| Compound | Symmetry | System | Theory | Remark | Result | experiment |
|---|---|---|---|---|---|---|
| Lu2Mn3NiSn4 | C222 | on the lattice of Lu2Mn3NiGe4 | LDA | - | DOS within ~0.2 eV of EF 0.604 states/eV per atom; spin polarization ratio near the Fermi energy -6.55 %; maximum spin magnetic moment on a single atom 1.776 μB | - |
| Al5P3Sb2 | R3m | -3% biaxial strain in the (10-10) plane | GGA-PBEsol | - | volume 22.8 Å^3/atom | - |
| C11b PdTi2 | - | - | LDA | - | DOS within ~0.2 eV of EF 0.606 states/eV per atom; Fermi-surface average of vF 4.192 10⁵ m/s | - |
| Ga5P2AsSb2 | R3m | - | optB86b-vdW | doubtful: it includes the strain energy of another functional's geometry | E_f -0.21 eV/atom | - |
| Cs2TlCl3 | Immm | - | MACE-MPA-0 (machine-learned potential) | - | polycrystalline shear modulus in the Voigt-Reuss-Hill approximation 5.91 GPa; VRH Young's modulus 15.53 GPa; VRH Poisson's ratio 0.314; longitudinal sound velocity vl (polycrystalline) 2.357 km/s; polycrystalline transverse sound velocity 1.227 km/s; elastic-constant Debye temperature TD 118.9 K | - |
| CrTiSi3C5 | P3m1 | -0.5% biaxial strain in the (0001) plane | HSE | - | volume 11.0 Å^3/atom | - |
| Sr2IrPtGe6 | Amm2 | - | PET-MAD-S 1.6 (machine-learned potential) | - | polycrystalline shear modulus in the Voigt-Reuss-Hill approximation 34.42 GPa; VRH Young's modulus 90.48 GPa; maximum phonon frequency at Γ (simulation cell) 239.3 1/cm; ΔE_mix vs. I4mm SrIrGe3 and I4mm SrPtGe3 -4.008 meV atom⁻¹; VRH Poisson's ratio 0.314; longitudinal sound velocity vl (polycrystalline) 3.958 km/s | - |
| ScLuSe2 | R3m, rhombohedral | - | HSE | without LO-TO splitting | highest phonon wavenumber at q = 0 (without LO–TO splitting) 257 1/cm | - |
| NiZr2Si2 | P4/mbm, tetragonal | - | mBEEF | - | volume 15.9 Å^3/atom | - |
| Cs2TiBr6 | Fm-3m | - | DD-r²SCANH | - | calculated Eg 3.99 eV | optical gap 1.9 eV (powder, diffuse reflectance) |
| SrMgGa4 | P6/mmm | - | r²SCAN | - | electron-phonon resistivity at 300 K 27.4 μΩ cm | - |
| MgCd3S2Se2 | R3m | at 4.5 GPa | HISS | - | calculated Eg 2.34 eV | - |
| Sn2Rh | I4/mcm, tetragonal | under biaxial strain of +3% in the (110) plane | HSE | - | volume 20.1 Å^3/atom | unstrained Sn2Rh (I4/mcm): volume 19.37 Å³/atom (diffraction) |
| rock salt tin(II) telluride | Fm-3m, cubic | ε = -2.25% along [001], all other strain components zero | vdW-DF3-opt1 | - | energy relative to the unstrained structure 7.761 meV atom⁻¹; uniaxial normal stress (compression negative) -3.471 GPa | - |
| MgCd6Te7 | R3m, rhombohedral | - | GGA-PBEsol | without LO-TO splitting | highest phonon wavenumber at q = 0 (without LO–TO splitting) 263 1/cm | - |
| CaBa2SiO5 | P-42m, tetragonal | - | r²SCAN+D4 | - | volume 16.6 Å^3/atom | - |
| CdNi4Yb | F-43m, cubic | - | GGA-PBEsol | doubtful: two programs disagree under PBEsol | DOS within ~0.2 eV of EF 2.828 states/eV per atom | - |
| RhSc2Mg3 | P4/mmm, tetragonal | - | GGA-PBEsol | - | E_f -0.35 eV/atom | - |
| ordered GaP0.25As0.5Sb0.25 | P-4m2, tetragonal | - | HISS | - | calculated direct gap Eg,dir 1.572 eV; mh* (harmonic average over directions) 0.170 m₀ | - |
| MgYAu2Hg2 | P-3m1 | - | r²SCAN+D3(BJ)-ATM+SOC | - | volume 20.8 Å^3/atom | - |
| Al2AsSb | P3m1 | +1% biaxial strain in the (0001) plane | r²SCAN | - | unit-cell edge length a 4.222 Å; c lattice constant 6.874 Å; mass density 3.923 g/cm^3; mean NN distance 2.531 Å; minimum distance from Al to its nearest neighbors 2.475 Å; d_max from Al to its first coordination shell 2.677 Å | - |
| SnSSe | P63mc, hexagonal | - | r²SCAN+D3(BJ)+SOC | - | calculated Eg 0.96 eV | SnSSe (alloy, P-3m1): band gap 1.59 eV (nanostructure, diffuse reflectance) |
| ordered BeTe0.5Se0.5 | Cmmm, orthorhombic | - | GGA-PBEsol | - | mh* (harmonic average over directions) 0.443 m₀; polycrystalline shear modulus in the Voigt-Reuss-Hill approximation 30.50 GPa; VRH Young's modulus 78.69 GPa; maximum phonon frequency at Γ (simulation cell) 544.4 1/cm; ΔE_mix vs. P42/mnm BeSe and P42/mnm BeTe 18.94 meV atom⁻¹; VRH Poisson's ratio 0.290 | - |
| Y4Cu2LiAgC2 | I4/mmm | - | BEEF-vdW | - | E_f -0.14 eV/atom | - |
| Al5Pt4Rh | P4/m, tetragonal | - | GGA-PBEsol | doubtful | DOS within ~0.2 eV of EF 0.328 states/eV per atom | - |
| Mg2Hg4Te5Se | Cm | - | HSE | - | maximum phonon frequency at Γ (simulation cell) 272.1 1/cm; ΔE_mix vs. Imm2 MgHg2Te3 and Imm2 MgHg2Se3 -3.746 meV atom⁻¹ | - |
| Ti2SiGe3 | Cm | - | r²SCAN | - | calculated Eg 0.00 eV | - |
| BiLi2NaBr6 | R-3, rhombohedral | under biaxial strain of +2.25% in the (0001) plane | GGA-PBEsol | - | calculated direct gap Eg,dir 3.390 eV | - |
| L10 PtZn | - | - | PBEsol+SOC | - | calculated Eg 0.00 eV | - |
| ordered Ga0.5Al1.5PBi | R3m, rhombohedral | under biaxial strain of -0.75% in the (0001) plane | SG4 | - | volume 25.1 Å^3/atom | - |
| ordered Sc0.4In0.2Al0.4N | R3m, rhombohedral | - | r²SCAN | without LO-TO splitting | highest phonon wavenumber at q = 0 (without LO–TO splitting) 729 1/cm | - |
| Ni2Mn | C2/m, monoclinic | - | r²SCAN | not the ground state | mass density 8.246 g/cm^3; mean NN distance 2.475 Å; unit-cell edge length a 7.818 Å; cell length b 3.677 Å; c lattice constant 5.003 Å; conventional unit cell angle β 105.2 ° | - |